Pb substituting for Ge (site 2 of 2) in SrCaRh2Ge2 (P4mm) (25% Pb) was studied in LDA, where its density of states within about 0.4 eV of the Fermi energy equals 0.650 states/eV per atom. Within PBEsol, a neutral Mn vacancy (V(Mn)) in MnNi2Zn (P4/mmm) (32-atom cell, chemical potentials of the pure elements) (remark: doubtful: it relaxed to a cell whose proportions differ from the given one's by over 8%) is found to have a formation energy E_f of 1.34 eV. Au substituting for Li (Au(Li)) (next to 4 Li and 4 Ni) in Li2NiIn (F-43m) (1 in every 16 substituted) was studied in r2SCAN, where its substitutional energy equals -0.59 eV. Within r²SCAN+rVV10, the (100) surface of V2Sn (I4/mmm) (8.1 Å film) (remark: doubtful: it includes the strain energy of another functional's geometry) is found to have a surface energy of 2.31 J/m2. Within r²SCAN+rVV10, Co substituting for W (6-fold site) in W2As3 (C2/m) (1 in 12) (remark: doubtful: it includes the strain energy of another functional's geometry) is found to have a substitutional energy of 0.57 eV. In the lab, HgS (P3221) shows a band gap of 2.0 eV. Within LDA, cinnabar (mercury sulfide) (P3_221) is found to have a calculated largest eigenvalue gap in the neighborhood of the Fermi level of 1.277 eV and a calculated energy gap between occupied and unoccupied states of 1.277 eV. A neutral N interstitial in Pt2SnBi (P-6m2) (32-atom cell, from the pure elements) was studied in r2SCAN, where its formation energy E_f equals 3.11 eV. Within HSE06, a neutral Zr vacancy (V(Zr)) (17-fold site) in Zr5Sb3S (P-31m) (54-atom cell, chemical potentials of the pure elements) (remark: doubtful: it includes the strain energy of another functional's geometry) is found to have a formation energy E_f of 1.53 eV. Zn substituting for Si (4-fold site) in Mo2CoNiSi2 (R3m) (1 in 8) was studied in LDA, where its density of states within about 0.4 eV of the Fermi energy equals 1.145 states/eV per atom. Within HSE06, Ca5In (P-1) is found to have a density of states within about 0.4 eV of the Fermi energy of 0.637 states/eV per atom. ZrRh5Al4(1 0 1) (P4/mmm) (8.7 Å thick layer) was studied in PBEsol, where its calculated band-gap energy equals 0.00 eV. Y8P3Se4S (R-3m) was studied in vdW-DF-C09, where its density of states within about 0.4 eV of the Fermi energy equals 0.347 states/eV per atom.